formula  space group  case  method  remark  result  experiment
KLiO  Cmce  (001) surface, 6.4 Å film  GGA-PBEsol  -  surface energy per unit area 0.8 J/m²  -
cerium(III) bromide  P63/m, hexagonal  -  GGA-PBEsol  doubtful: the gap is so narrow that the bands may be crossed or inverted  calculated bandgap energy 0.1 eV  CeBr3 (P63/m): optical gap = 3.6 eV (film, lowest absorption peak)
VW2GeSi5  I4mm, tetragonal  neutral Si-on-Ge antisite, 36-atom cell  HSE06 hybrid DFT  -  density of states within about 0.4 eV of the Fermi energy 0.204 states/eV per atom  -
RhAg5Au3  Imm2, orthorhombic  -  PET-OMat-S (machine-learned potential)  -  G_Hill 29.05 GPa; Young's modulus E in the Hill approximation 80.26 GPa; maximum zone-centre vibrational frequency of the computational cell 150.9 cm-1; mixing energy relative to RhAu8 and RhAg8 in the I4/mmm structure -42.05 meV atom⁻¹; Poisson's ratio ν_H in the Hill approximation 0.382; speed of sound (longitudinal, polycrystalline) 3.404 km s⁻¹  -